- skutterudite LaOs₄Sb₁₂: vdW-DF3-opt2 volume 24.3 Å³ per atom
- rock-salt manganese sulfide: r²SCAN volume 17.2 Å³ per atom [observed: volume 17.82 Å³/atom (diffraction)]
- berthierite (FeSb2S4) (space group Pnma): r2SCAN+rVV10 volume 21.6 Å³ per atom [observed: volume 21.77 Å³/atom (diffraction)]
- Mn5Si3-type Y₅Si₃: HSE06 volume 24.6 Å³ per atom